With LDA, we obtain for LaTi₂InC (#123) (with the lattice vectors of LaTi₂AlC) a DOS near EF (about ±0.2 eV) of 0.987 states/eV per atom, a spin polarisation of the electronic states near the Fermi level of 2.17 % and a highest spin moment of any atom of 0.059 μ_B. Calculations on VMoIrAu (#47) (with the lattice vectors of VMoIrRh) with r²SCAN yield a mean nearest-neighbour (NN) spacing of 2.702 Å and an avg. NN distance at the Au site (12 neighbors) of 2.711 Å. Calculations on LuPtGe₃ (#107) with MS2 yield a DOS near EF (about ±0.2 eV) of 0.303 states/eV per atom. Calculations on MgHfIrIn (#216) with PBEsol yield a stiffness matrix element C44 of 64.76 GPa and a Poisson's ratio from the Hill-averaged bulk and shear moduli of 0.384. With HSE06, we obtain for Ta₂NbSi (#40) (-1% equibiaxial strain in (010)) a DOS near EF (about ±0.2 eV) of 0.813 states/eV per atom, an energy difference ΔE with respect to the unstrained lattice of 2.828 meV per atom and an average in-plane stress (tensile positive) of -2.932 GPa. With PBEsol on HSE06 bands + SOC, we obtain for Ti2Pt2PbSi (P-4m2) a p-type carrier mobility at 300 K (orientational average) of 81.67 cm²/(V s), a mobility of holes parallel to the basal plane at T = 300 K of 85.62 cm²/(V s) and a hole mobility μh along [001] at 300 K of 73.77 cm²/(V s). Calculations on Co₂AlSi₂ (#164) (-0.75% equibiaxial strain in (101̄0)) with PBEsol+DMFT yield a largest long-lived d-shell local moment in the paramagnetic state of 0.063 μ_B, a maximum short-time (τ = 0) d-shell moment of 1.281 μ_B and a mass enhancement m*/m of 1.182. Calculations on ScAgCuSn (#216) with SevenNet-l3i5 (machine-learned potential) yield a stiffness matrix element C11 of 82.61 GPa, a stiffness matrix element C12 of 85.87 GPa and a stiffness matrix element C44 of 24.63 GPa. With HSE06, we obtain for CsMg4PAs2 (P4/mmm) a calculated band-gap energy of 1.96 eV. With r2SCAN+rVV10, we obtain for CuSnSeS₂ (#12) a ρ of 4.696 g cm⁻³, a mean nearest-neighbour (NN) spacing of 2.383 Å, an a-axis lattice constant of 12.96 Å, a b of 3.617 Å, a cell length c of 9.853 Å and a conventional unit cell angle β of 94.90 °. Calculations on RaAuSF (#129) with SCAN yield an atomic volume of 21.8 Å³/atom. Calculations on SnFe₂I₆ (#12) with r2SCAN+rVV10 yield an atomic volume of 35.0 Å³/atom. Calculations on SrZnP (C2/m) with PBEsol yield a compression modulus of 56 GPa. Calculations on Sr2SnO4 (Pbam) with r²SCAN yield a calculated band-gap energy of 3.10 eV. Experimentally, Sr2SnO4 (Cmce) has an optical gap of 4.6 eV (roughly, at an unstated temperature, by optical absorption). Calculations on Ba₂ZnSbO₆ (#225) with r²SCAN yield an atomic volume of 13.7 Å³/atom. With LDA, we obtain for hexagonal diamond Si (#194) (uniaxial [0001] strain of -1%) an energy difference ΔE with respect to the unstrained lattice of 1.275 meV per atom and a stress along the uniaxial loading direction (positive for tension) of -2.093 GPa.